First-principles data

Formula & Symmetry & System & Method & Remark & Result & measured \\
\hline
rhombohedral aluminum carbide & - & +2.4% uniaxial strain parallel to [11-20] & PET-OMAD-S (machine-learned potential) & - & average volume per atom 12 Å3/atom & unstrained Al4C3 (R-3m): volume = 11.42 Å³/atom (diffraction) \\
NbMoCuAl5 & Pmm2 & - & MACE-MPA-0 (machine-learned potential) & - & wavenumber of the lowest-lying optical phonon at the Brillouin zone centre (negative if imaginary) 114.9 1/cm & - \\
Ni2B & P63/mmc & - & PBEsol+DMFT & - & max. long-lived d moment (PM state) 0.070 Bohr magnetons; max. instantaneous d moment 1.040 Bohr magnetons; quasiparticle mass renormalization 1.292 & - \\
Zn3Ga2Se6 & R3, #146 & - & r²SCAN & without LO-TO splitting & highest phonon wavenumber at q = 0 (without LO–TO splitting) 249 1/cm & - \\
AuNO2F6 & P2/m & at 1 GPa & HSE06+D3(BJ) & - & average volume per atom 13 Å3/atom & - \\
CsYTeSe & R3m, #160 & - & r²SCAN & without LO-TO splitting & highest phonon wavenumber at q = 0 (without LO–TO splitting) 192 1/cm & - \\
Ag2GeSiS4 & Fmm2, #42 & - & LDA & - & electron effective mass 0.37 m0 & - \\
EuMn2Bi2 & P-3m1 & - & HSE12s & not the ground state & Debye temperature derived from elastic moduli 189.4 K & - \\
TlNbOBr4 & C2 & at 3 GPa & rVV10 & - & wavenumber of the lowest-lying optical phonon at the Brillouin zone centre (negative if imaginary) 35.46 1/cm & - \\
cinnabar (mercury sulfide) & - & - & HSE06 & - & calculated E_g (direct) 2.215 eV & band gap = 2.0 eV (hexagonal, 300 K) \\
MgLa2TiO6 & R-3, #148 & - & SOGGA11 & doubtful: it includes the strain energy of another functional's geometry & formation energy per atom -2.8 eV/atom & - \\
alpha-tungsten diphosphide & - & ε_biax = +1.5% in the (100) plane & PET-OMat-S (machine-learned potential) & - & wavenumber of the lowest-lying optical phonon at the Brillouin zone centre (negative if imaginary) 133.7 1/cm & - \\